First-principles data

With GGA-PBEsol, we obtain for NaCl-type NaI ([111] axis strained uniaxially by -1.5%) a direction-averaged hole mass m_h (harmonic mean) of 0.767 m_e, a strain energy E_s of 0.460 meV/atom and a uniaxial stress (tension positive) of -0.260 GPa.
As measured, CuCl (F-43m) has a volume of 19.90 Å³/atom (diffraction). Calculations on zinc-blende CuCl (F-43m) with rSCAN yield a cell volume per atom of 19.2 Å³/atom.
With GGA-PBE, we obtain for Rb2SnO2 (P212121) a minimum optical phonon frequency ω_min at the Γ point (imaginary modes negative) of 27.45 cm⁻¹.
Calculations on orthorhombic K1 O1 Te1 V1 (Pmm2) with SevenNet-0 (machine-learned potential) (remark: doubtful: it relaxed to a cell whose proportions differ from the given one's by over 8%; without LO-TO splitting) yield a highest optical phonon frequency at Γ of 502 cm⁻¹.